Computed values

- CuSnO2 (P4mm), -2.4% biaxial strain in the (001) plane: rev-vdW-DF2 calculated band gap E$_{g}$ 0.00 eV
- CoNiSn$_{4}$ (P4/nmm): MACE-MPA-0 (machine-learned potential) lowest zone-center optical phonon frequency (negative if imaginary) 44.81 cm⁻¹
- HfAsI (P3m1), ε$_{biax}$ = -2% in the (0001) plane: PET-OMAD-S+D3(BJ) (machine-learned potential) E(ε) − E(0) 7.334 meV per atom, half-trace of the in-plane stress tensor (compression negative) -2.409 GPa
- NbFeCoSi (F$\bar{4}$3m): DFT (PBEsol) net spin moment 0.49 Bohr magnetons per atom
- hcp Re (P63/mmc), +1.5% biaxial strain in the (0001) plane, other dimensions held: DFT (PBEsol) mean nearest-neighbour distance 2.745 Å, d$_{min}$(Re–first shell) 2.745 Å, longest center-to-vertex distance in the Re coordination polyhedron 2.792 Å
- Mg$_{2}$LaTe$_{3}$F (P$\bar{6}$m2), ε$_{biax}$ = +2.4% in the (0001) plane: DFT (PBEsol) (remark: doubtful) static ε$_{r}$ 21.7
- Ba$_{4}$Ta$_{2}$O$_{9}$ (P6$_{3}$/m), ε$_{biax}$ = +1.2% in the (0001) plane: r2SCAN meta-GGA volume per atom 17.9 A^3/atom [measured: unstrained Ba4Ta2O9 (P63/m): volume 17.83 Å³/atom (diffraction)]
- monoclinic WO3 (P21/c): r2SCAN meta-GGA a-axis lattice constant 7.570 Å, unit-cell edge length b 7.350 Å, lattice parameter c 7.759 Å, theoretical density 7.136 g/cm³, conventional unit-cell parameter β 91.00 ° [measured: a = 7.297, b = 7.528, c = 7.68 Å (monoclinic, powder, P21/n setting, XRD Rietveld refinement, on the paper's own axes), density 7.29 g/cm³ (298 K)]
- cubic CsPbF$_{3}$, ε$_{biax}$ = +2% in the (001) plane: MACE-MPA-0 (machine-learned potential) volume per atom 24.4 A^3/atom [measured: unstrained CsPbF3 (Pm-3m): volume 22.12 Å³/atom (diffraction)]
- PtO2 (P63mc), -3% uniaxial strain along [1-100], other dimensions held: HSE06@PBE calculated band gap E$_{g}$ 2.91 eV [measured: PtO2 (P-3m1): band gap 1.3 eV (film, optical)]
- LaY (R$\bar{3}$m): DFT (PBE) theoretical density 5.486 g/cm³, mean nearest-neighbour distance 3.627 Å, a-axis lattice constant 3.680 Å, lattice parameter c 17.64 Å, La-site bond length averaged over the 12 nearest neighbours 3.654 Å
- S (Pm$\bar{3}$m): DFT (PBEsol) Hill-averaged Poisson ratio 0.410, polycrystalline longitudinal sound velocity 6.175 km/s, transverse elastic wave velocity in the polycrystal 2.416 km/s, Debye temperature (elastic) 321.1 K [measured: S (Fddd): Debye temperature 174 K (calorimetric, from T-cubed law below 20 K); S (amorphous, glassy): Poisson's ratio 0.379 (273 K)]
- SbGaPAs (R3m): DFT (PBE) theoretical density 4.210 g/cm³, mean nearest-neighbour distance 2.517 Å, a-axis lattice constant 3.905 Å, lattice parameter c 26.64 Å, Sb-site bond length averaged over the 4 nearest neighbours 3.005 Å
- WCrO6 (P4cc): rSCAN (remark: doubtful: it includes the strain energy of another functional's geometry) formation enthalpy -1.84 eV atom⁻¹
- Zr$_{3}$Co$_{3}$Ge$_{2}$Si (P$\bar{6}$): DFT (PBEsol) (remark: doubtful) net spin moment 0.05 Bohr magnetons per atom
- ordered W$_{0.25}$Mo$_{0.75}$Te$_{2}$ (Imm2): rVV10 lowest zone-center optical phonon frequency (negative if imaginary) 22.28 cm⁻¹